Task: estimate the r2SCAN result for 33R-silicon carbide.
Answer: formation energy -0.4 eV atom⁻¹
When SiC (F-43m) is measured, the formation enthalpy is -73.1 kJ/mol (give or take 0.033, at 298 K).

Q: What does LDA give for HgIn2Te4 (Aem2) (remark: doubtful: it includes the strain energy of another functional's geometry)?
A: The formation energy is -0.2 eV atom⁻¹.

Task: estimate the PBE result for PbCuCoRe (#216).
Answer: formation energy 0.8 eV atom⁻¹

Task: estimate the PBEsol result for monoclinic BaBiO3 (C2/m).
Answer: formation energy -1.9 eV atom⁻¹